Computed values

Crystal	Space group	Case	Method	Remark	Result	measured
cubic CsPbBr3	Pm-3m	-	DFT-r2SCAN	-	volume 41.8 Å³ per atom	volume = 40.45 Å³/atom (diffraction)
BiSbSTe2	R3m	(0001) biaxial strain, ε = -1.2%	PBE+D3(BJ)	-	volume 29.1 Å³ per atom	-
GaAl2P3	P3m1	(11-20) biaxial strain, ε = -0.5%	DFT (LDA)	doubtful	mean electron effective mass 0.34 electron masses	-
Ti2NbMoO8	Pm	-	PET-OMat-S (machine-learned potential)	-	lowest optical phonon at the zone centre (negative if imaginary) -106.3 cm⁻¹	-
SrC2N2S2	C2/c	(001) biaxial strain, ε = -2%	DFT-PBEsol	doubtful	mean electron effective mass 1.41 electron masses	-
Mg4HfTiO8	P2221	(001) biaxial strain, ε = +1.6%	DFT-r2SCAN	-	volume 11.3 Å³ per atom	-
Hf3CrC2N2	P4mm	(001) biaxial strain, ε = +0.5%	DFT-PBE	-	lattice constant a 3.234 Å; lattice constant c 8.959 Å; density 11.33 g/cm³; mean distance to the nearest neighbour 2.169 Å; shortest distance from C to its first shell of neighbours 2.093 Å; longest distance from C to its first shell of neighbours 2.400 Å	-
Cu2AuCl3	P-3m1	-	DFT-PBEsol	-	density 6.967 g/cm³; mean distance to the nearest neighbour 2.503 Å; lattice constant a 3.396 Å; lattice constant c 10.27 Å; mean distance from the Cu site to its 6 nearest neighbours 2.467 Å	-